Calculated properties

We ran GGA-PBE on 4H-zinc sulfide (ε_biax = -4.5% in the (0001) plane) (remark: without LO-TO splitting) and found that its highest zone-center phonon frequency is 347 cm-1. As measured, unstrained ZnS (F-43m) has a highest zone-centre phonon of 278 cm⁻¹ (at 16 K, by Raman scattering).
We ran r²SCAN on trigonal AlAs2In (space group #164) and found that its volume is 20.7 Å³/atom.
We ran GGA-PBE on orthorhombic NbO5Ta (space group #63) and found that its longest distance from Ta to its first shell of neighbours is 1.945 Å.
When CrNiO3 (space group R-3) is calculated with PBE+U, the volume is 10.0 Å³/atom.
When tetragonal Ba2O6PbZr (space group #87) is calculated with MS2, the volume is 15.2 Å³/atom.
We ran PET-MAD-S 1.6 (machine-learned potential) on orthorhombic AgAlCu2 (space group #44) (remark: without LO-TO splitting) and found that its highest zone-center phonon frequency is 295 cm-1.
When monoclinic BST50 (space group #6) (under uniaxial strain of +3% in the [100] direction) is calculated with DFT-LDA, the calculated band gap is 1.85 eV. In the lab, Ba0.5Sr0.5TiO3 (alloy, Pm-3m) shows an optical gap of 3.2 eV (film, spin-coated at 8000 rpm on Si(100), annealed 850 C, reflectance Tauc plot).
We ran GGA-PBEsol on orthorhombic BeCd3S2Se2 (space group #35) and found that its shear modulus (Hill average) is 22.27 GPa, its Young's modulus (Hill average) is 59.73 GPa, its Poisson's ratio (Hill average) is 0.341, its longitudinal speed of sound in a polycrystal is 4.256 km/s and its transverse speed of sound in a polycrystal is 2.091 km/s.